Computed values

According to PBEsol, a nanosheet of CrI3 (under an in-plane biaxial strain of +1.5%) has an EA of 4.46 eV. At the PBEsol level, ZnSiO3 (space group Imm2) shows a harmonic average of the effective mass of holes over crystal directions of 0.973 m0. At the SCAN level, AgAuCu2Sn4 (space group P3m1) (keeping the CoAuCu2Sn4 lattice) shows a D(E) averaged from about 0.2 eV below to about 0.2 eV above E_F of 0.300 states/eV per atom. At the PBE level, Li2Pb (space group Fd-3m) (keeping the Ga2Pb lattice) shows an average nearest-neighbor distance ⟨d_NN⟩ of 3.091 Å and a mean Li-site bond distance (CN = 6) of 2.922 Å. At the PBEsol level, NaCrO2 (space group C2/m) ((001) in-plane biaxial strain of -3%) (remark: doubtful) shows an electron effective mass m* of 1.67 m0. At the PET-MAD-S 1.6 (machine-learned potential) level, SnCdSeTe (space group P4/mmm) (remark: without LO-TO splitting) shows an ω_max(Γ) of 108 cm^-1. According to PBE, CdZn2Se3 (space group P3m1) (+1.5% axial strain along [11-20] at fixed cross-section) (remark: without LO-TO splitting) has an ω_max(Γ) of 222 cm^-1. As measured, LiInO2 (I41/amd) has an optical gap of 4.0 eV (from a Tauc plot, at an unstated temperature, by diffuse reflectance, on a powder). According to SCAN, LiInO2 (space group P-6m2) has a theoretical electronic band gap of 1.00 eV. At the r2SCAN level, CaCr3Ni4O12 (space group Im-3) shows a total magnetic moment per atom of 0.60 μB/atom. Experiment gives PtAl2 (Fm-3m) a density of 7.963 g/cm³ (X-ray). According to PBE, PtAl2 (space group I4/mmm) has a lattice constant a of 3.410 Å, a unit-cell parameter c of 7.908 Å, a mass density of 8.993 g/cc, an average nearest-neighbor distance ⟨d_NN⟩ of 2.601 Å, a shortest Pt nearest-neighbour distance of 2.671 Å and a distance from platinum to the furthest atom in its first coordination sphere of 2.731 Å. Measurements on RuTe2 (Pa-3) find a band gap of 0.39 eV (single crystal, optical absorption). At the HSE03 level, pyrite-type RuTe2 shows a theoretical electronic band gap of 0.59 eV. According to PET-OMat-S+D3(BJ) (machine-learned potential), MoSeTe (space group R3m) ((0001) in-plane biaxial strain of +1.2%) has an E_strain of 3.733 meV atom⁻¹ and a mean in-plane normal stress in the tension-positive convention of 2.062 GPa.